First-principles data

1. RbKLi2Se2 (space group P4mm): PBEsol+D3(BJ) hole mass (harmonic mean over directions) 0.859 m_e, shear modulus (Hill average) 15.37 GPa, Young's modulus (Hill average) 39.28 GPa, elastic constant C11 57.65 GPa, elastic constant C12 10.53 GPa
2. Ta₂K₃SbO₉ (space group P3̄m1): evGW0@PBEsol calculated smallest direct gap 5.185 eV
3. Hf3NbCN3 (space group Amm2): PBEsol+DMFT largest lasting moment of a d shell in the paramagnet 0.123 μB, largest instantaneous moment of a d shell 1.630 μB, mass enhancement of the quasiparticles 1.070
4. trigonal Se (space group P3121), -3% biaxial strain in the (0001) plane, other dimensions held: r²SCAN+D3(BJ) energy relative to the unstrained cell 5.425 meV/atom, mean in-plane stress, positive in tension -1.081 GPa
5. In₂Nb (space group P4/mmm): HSEsol calculated band gap 0.00 eV
6. Sn₂Be₂P₃As (space group C2), under biaxial strain of -2.4% in the (001) plane: r2SCAN meta-GGA (remark: doubtful) mean electronic relative permittivity 10.23, long-wavelength refractive index (mean over directions) 3.198
7. PdNbGe (space group P6₃mc): optB86b-vdW density of states within about 0.2 eV of the Fermi level 0.703 states/eV per atom
8. Al₂GaPAs₂ (space group P3m1), under 4 GPa: DD-r²SCANH calculated smallest direct gap 2.714 eV
9. RhV (space group Cmmm), under biaxial strain of +4.5% in the (100) plane: r2SCAN meta-GGA volume 14.1 Å³ per atom [experiment: unstrained RhV (P4/mmm): volume = 13.58 Å³/atom (diffraction)]
10. MgCu2Te2 (space group R-3m): r2SCAN meta-GGA energy of formation -0.41 eV per atom
11. Cu2GaAlTe4 (space group I-42m): DFT (PBEsol) (remark: doubtful: the gap is so narrow that the bands may be inverted) hole mass (harmonic mean over directions) 0.126 m_e
12. Mg3ZnO4 (space group Pm-3m), -1% biaxial strain in the (001) plane: HSE06+BSE refractive index at 589 nm with excitons 1.861